DFT results

## Al2O3(110) (space group C2/c, monoclinic), 9.3 Å thick layer
sX-LDA results
theoretical lowest direct band-gap energy E_dir: 5.191 eV
expt.: bulk Al2O3 (R-3c): band gap 9.0 eV

## SrCaZn2Si2(11-20) (space group P-3m1, trigonal), 4.2 Å thick layer
HISS results
theoretical lowest direct band-gap energy E_dir: 0.387 eV

## SbAt3 (space group R-3, rhombohedral), free-standing 2D crystal, 3L
v2-sregTM results
theoretical lowest direct band-gap energy E_dir: 1.611 eV

## CsHg2GaSe4(001) (space group I222, orthorhombic), 4.6 Å thick layer
DFT-HSE06 results
theoretical lowest direct band-gap energy E_dir: 3.155 eV